First-principles data

With revPBE, we obtain for TiVGe4 (F222) (remark: without LO-TO splitting) a highest Γ-point phonon frequency of 296 cm-1.
Calculations on WMoS2Te2 (P-6m2) with PBE+D3(BJ) yield an atomic volume of 20.4 Å^3/atom.
Calculations on In4PAs3 (R3m) (at 1 gigapascals) with PET-OMAD-S (machine-learned potential) yield an atomic volume of 27.1 Å^3/atom.
Calculations on TaNbN2 (P-6) (+2% axial strain in the [0001] direction) with DFT-PBEsol yield a mean ε_trans of -0.458 %.
Calculations on GeSi3O8 (P2/m) with GLLB-SC yield a directionally averaged hole effective mass (harmonic mean) of 1.472 m_e.
Calculations on MgZnSe2 (P-4m2) with DFT-PBE yield a lowest ω_opt(Γ) (< 0 if imaginary) of 72.27 cm-1.
With DFT-PBE, we obtain for Cd3S2Se (P3m1) ((0001)-plane biaxial strain: -2%) an E(ε) − E(0) of 6.699 meV/atom and an avg. in-plane stress (+ = tension) of -1.827 GPa.
Calculations on GaAlN2O8 (C2) with DFT-PBE yield a conduction-band effective mass of 0.64 m_e.
With DFT-PBE, we obtain for VZrS2Se2 (P-3m1) ((0001)-plane biaxial strain: +3%) a N(E) within ~0.2 eV of EF of 0.524 states/eV per atom, a spin polarization near the Fermi level of 77.82 % and a maximum atom-resolved spin moment of 1.424 μB.
Calculations on a two-dimensional crystal of ZrS2 with DFT-PBEsol yield an E_vac − E_CBM of 5.35 eV.
With DFT-PBE, we obtain for TiC2O6 (C222) a conduction-band effective mass of 1.95 m_e.
Calculations on ZnSnO2 (P4mm) with vdW-DF2 yield an atomic volume of 19.1 Å^3/atom.
With MACE-MPA-0 (machine-learned potential), we obtain for cubic Laves phase YAl2 (at 1 gigapascals) (remark: without LO-TO splitting) a highest Γ-point phonon frequency of 331 cm-1.
Calculations on defect chalcopyrite CdIn2Te4 (+1.6% axial strain in the [001] direction) with DFT-PBEsol (remark: without LO-TO splitting) yield a highest Γ-point phonon frequency of 174 cm-1. Measurements on unstrained CdIn2Te4 (I-42m) find a highest zone-centre phonon of 169 cm⁻¹ (infrared reflectivity).
With DFT-PBE, we obtain for PbTe (P6_3/mmc) an atomic volume of 36.0 Å^3/atom. In experiments on PbTe (Fm-3m), the volume is 33.36 Å³/atom (120 K, diffraction).
With DFT-PBE, we obtain for Fe5Si3 (P63/mcm) an E_form of -0.38 eV per atom. Experiment gives it a formation enthalpy of -245 kJ/mol (298 K).